Simulation summary

Crystal, Symmetry, Case, lab value, Theory, Remark, Result
Si, Ia-3, -, "Si (Fd-3m): shear modulus = 63.7 GPa (300 K), Young's modulus = 162 GPa, Vickers hardness = 12 GPa, longitudinal speed of sound = 8.43 km/s (approximate, anisotropic), transverse speed of sound = 5.33 km/s; Si (phase not stated): Poisson's ratio = 0.22 (single crystal, listed for {111} silicon)", LDA, doubtful, Hill-averaged shear modulus G_H 60.83 GPa; Young's modulus E in the Hill approximation 148.5 GPa; Poisson's ratio (Voigt–Reuss–Hill average) 0.221; Vickers hardness (empirical model) 9.186 GPa; polycrystalline P-wave velocity 8.009 km/s; isotropic aggregate V_S 4.795 km/s
Pb4C3Ge, P-4m2, -, -, PBE+D3(BJ), -, mean density of states in a window of roughly ±0.2 eV centred on E_F 0.186 states/eV per atom
ε-tantalum nitride, No. 189, -1.5% isotropic strain within the (0001) plane, "unstrained TaN (ε, hexagonal, P-62m): band gap = 0 eV (a metal, no gap)", r²SCAN, -, calculated E_g 0.0 eV
LaYIn2O6, No. 123, -, -, TPSS, doubtful: it includes the strain energy of another functional's geometry, E_form -2.1 eV per atom
ordered W0.5Mo0.5S2, No. 6, -0.5% isotropic strain within the (001) plane, "unstrained W0.5Mo0.5S2 (alloy, P63/mmc): band gap = 1.4 eV (photoluminescence at ambient conditions)", HSE06@PBE, -, calculated E_g 1.4 eV
Ti3C2 MXene, P63/mmc, -, -, LDA, -, calculated E_g 0.0 eV
HfMn3Fe3SiGe5, P2, -0.8% biaxial strain in the (100) plane, -, GGA-PBEsol, -, unit-cell parameter a 4.950 Å; b-axis length 7.895 Å; c-axis lattice parameter 4.920 Å; density 8.925 g/cm3; average nearest-neighbor distance 2.458 Å; shortest Ge–X distance (X in the first shell) 2.424 Å
Ni2AuGe, No. 225, under 3 GPa pressure, -, PET-OMat-S (machine-learned potential), -, atomic volume 13 Å³/atom
Mn3SnP, R-3m, -, -, r²SCAN, doubtful: it includes the strain energy of another functional's geometry, E_form -0.1 eV per atom
Ta5W5N12, No. 150, "[11-20], [1-100] shear strain component = +4.5%", -, MACE-MPA-0 (machine-learned potential), -, E_strained − E_unstrained 6.829 meV per atom; τ 4.475 GPa
Mo (molybdenum), -, -, bulk modulus = 261 GPa (fiber), r²SCAN, -, K_0 275 GPa
ZrSn4S10, No. 164, +0.8% isotropic strain within the (0001) plane, -, PBE+D3(BJ), -, E_strained − E_unstrained 1.256 meV per atom; average of the two in-plane principal stresses (tension taken as positive) 1.167 GPa
In3Sb, No. 25, -, -, LDA, -, atomic volume 26 Å³/atom
ordered Sr0.5Ca0.5RuO3, No. 121, -, -, GGA-PBEsol, -, unit-cell parameter a 5.427 Å; c-axis lattice parameter 7.870 Å; density 6.101 g/cm3; average nearest-neighbor distance 2.067 Å
Cu (copper), -, -, "bulk modulus = 139 GPa (single crystal, from elastic constants)", PW91, -, K_0 150 GPa
W2NbCN2, Cm, Cm order with 56% unlike pairs, -, GGA-PBE, -, E_form -0.4 eV per atom
NdMn5In, No. 12, -, -, GGA-PBE, -, E_form 0.1 eV per atom
Ni6GaAl, P4/mmm, -, -, GGA-PBEsol, -, unit-cell parameter a 3.523 Å; c-axis lattice parameter 7.051 Å; density 8.516 g/cm3; average nearest-neighbor distance 2.490 Å; shortest Ni–X distance (X in the first shell) 2.489 Å; distance from Ni to its farthest first-shell neighbor 2.495 Å
V3WSi8, No. 71, -, -, MACE-MPA-0 (machine-learned potential), -, K_0 210 GPa
Mg2SiO4 (magnesium orthosilicate), No. 139, -, "Mg2SiO4 (forsterite, Pnma): band gap = 8.4 eV (single crystal)", GGA-PBE, -, calculated minimum direct band gap 4.265 eV
fcc titanium, -, -, -, optB88-vdW, -, mean density of states in a window of roughly ±0.2 eV centred on E_F 1.701 states/eV per atom; average Fermi velocity 3.499 10⁵ m/s
MnNiAgGe, F-43m, -, -, LDA, -, magnetic moment 1.0 μB/atom
Mn3GeC, No. 221, -, -, GGA-PBEsol, -, mean density of states in a window of roughly ±0.2 eV centred on E_F 0.644 states/eV per atom; DOS spin polarization near E_F -35.25 %; maximum spin magnetic moment on a single atom 0.966 Bohr magnetons
NbC (niobium carbide), No. 194, -, -, vdW-DF2, -, mean density of states in a window of roughly ±0.2 eV centred on E_F 0.491 states/eV per atom; average Fermi velocity 5.512 10⁵ m/s
ordered Hf0.25Zr0.75N, No. 166, -2.25% axial strain along [0001] at fixed cross-section, -, AM05, -, calculated E_g 0.0 eV
InGa2Sb3, No. 44, -, -, PET-OMAD-S (machine-learned potential), -, Debye characteristic temperature from elastic data 213.0 K
ordered BaZr0.5Ti0.5O3, No. 123, -, -, r²SCAN, -, calculated minimum direct band gap 2.442 eV
BiSb3SeTe5, No. 8, -2.4% isotropic strain within the (100) plane, -, PBE+D3(BJ), -, E_strained − E_unstrained 8.283 meV per atom; average of the two in-plane principal stresses (tension taken as positive) -1.815 GPa
IrCu2, P-3m1, -, -, vdW-DF-cx, -, E_form 0.1 eV per atom
ZrVTi2Si4, No. 65, -, -, revPBE, -, mean density of states in a window of roughly ±0.2 eV centred on E_F 0.610 states/eV per atom
MoVSe4, No. 187, -, -, LDA, -, magnetic moment 0.1 μB/atom
PdAuCu2Sn2, Cmmm, -, -, PET-OMAD-S (machine-learned potential), -, K_0 112 GPa